| Crystal | Space group | Case | Method | Remark | Result | experiment |
|---|---|---|---|---|---|---|
| ilmenite-type ZnGeO3 | - | - | rigid-ion Morse (force field) | - | bulk modulus K 192 GPa | - |
| SrMg2Pb intermetallic | No. 123 | - | PBEsol | without LO-TO splitting | highest Γ-point phonon frequency 194 cm⁻¹ | - |
| Pt5Ni3Ge2Si6 | No. 6 | +2.25% strain applied along the [100] axis | vdW-DF | - | density of electronic states g(E) within roughly 0.4 eV on either side of the Fermi level 0.308 states/eV per atom | - |
| SnGe3Se4 | Pm | -1.5% biaxial strain in the (001) plane | rev-vdW-DF2 | doubtful: the gap is so narrow that the bands may be inverted | m_h* (harmonic average over directions) 0.307 m₀ | - |
| yttrium scandium titanium oxide YScTi2O7 | No. 5 | +2% strain applied along the [100] axis | PBE | - | m_h* (harmonic average over directions) 1.824 m₀ | - |
| HfSSe | P3m1 | -1.5% biaxial strain in the (0001) plane | PBE+D3(BJ) | - | lowest ω_opt(Γ) (< 0 if imaginary) 110.4 cm⁻¹ | - |
| sinoite (Si2N2O) | - | - | PBEsol+D3(BJ) | - | atomic volume 11.6 Å³/atom | volume 11.81 Å³/atom (diffraction) |
| TaW3S8 | Cm | +2% biaxial strain in the (100) plane, other dimensions held | LDA | - | total energy per atom referenced to zero strain 12.72 meV per atom; mean in-plane stress σ_∥ (positive = tensile) 5.894 GPa | - |
| NiCu3 intermetallic | No. 25 | - | PBEsol | - | cell length a 2.508 Å; cell parameter along the b axis 4.104 Å; c lattice constant 4.301 Å; ρ_calc 9.350 g/cm3; mean distance to the closest neighbouring atom 2.477 Å | - |
| TiTaAl2 | Amm2 | -1% biaxial strain in the (010) plane | PBEsol | - | atomic volume 15.8 Å³/atom | - |
| copper gallium sulfide CuGaS2 | No. 25 | - | PBEsol | - | atomic volume 18.3 Å³/atom | CuGaS2 (I-42d): volume 18.75 Å³/atom (diffraction) |
| TaNb2PO10 | No. 99 | - | PBEsol | - | average electron effective mass 0.38 m₀ | - |